First-principles data

PBE+D3(BJ) run on LiGaS2, (11-20) film, about 8 Å thick (on the ordered crystal's own axes), with Te for the outermost S finished: ionization potential = 5.77 eV
GGA-PBEsol run on ordered CdS0.25Se0.25Te0.5 (R3m), (11-20) facet, t_film = 4.4 Å finished: electron affinity (EA) = 3.61 eV
GGA-PBE run on ScInN2 (C2/m) finished: ΔHf = -0.76 eV atom⁻¹
GGA-PBEsol run on Ge2P2Te (P-3m1), 2D slab, layer count 1 finished: work function Φ = 5.02 eV
AM05 run on Cu2GaBi (P-6m2) (remark: doubtful) finished: DOS near EF (about ±0.4 eV) = 0.307 states/eV per atom
GGA-PBE run on ordered Cd0.2Hg0.8Te (I-4m2) finished: lowest Γ-point phonon frequency excluding acoustic modes (imaginary reported as negative) = 19.20 cm-1
MACE-MPA-0 (machine-learned potential) run on cubic GeTe (Fm-3m), (100) surface, 6.0 Å film (remark: doubtful: the cells may differ in a second way, such as a distortion that only some of them made, so their differences needn't come from the stated change) finished: surface energy σ = 0.10 J/m^2
HSE06@PBE run on Ag3PS4 (Pmn21) finished: computed smallest valence-to-conduction band gap at the same k-point = 2.244 eV; vs measured: band gap = 2.43 eV (powder, diffuse reflectance)
GGA-PBE run on ZnTe (P6422) (remark: doubtful: it includes the strain energy of another functional's geometry) finished: ΔHf = -0.30 eV atom⁻¹; vs measured: ZnTe (zincblende (B3), F-43m): formation enthalpy = -0.624 eV/atom (298 K)
DFT-LDA run on Si5C3 (P-43m) (remark: doubtful) finished: θD^el = 894.3 K
GGA-PBE run on Ni2BaAs2 (C2/m), (001) facet, t_film = 3.9 Å finished: DOS near EF (about ±0.2 eV) = 0.519 states/eV per atom
r²SCAN run on beta-Si3N4 (P63/m), point defect Ge_Si, 1 of 12 replaced finished: a-axis length = 7.638 Å, unit-cell parameter c = 2.919 Å, average distance from the dopant site to its 4 nearest neighbors = 1.821 Å, change in cell volume per atom = 1.452 %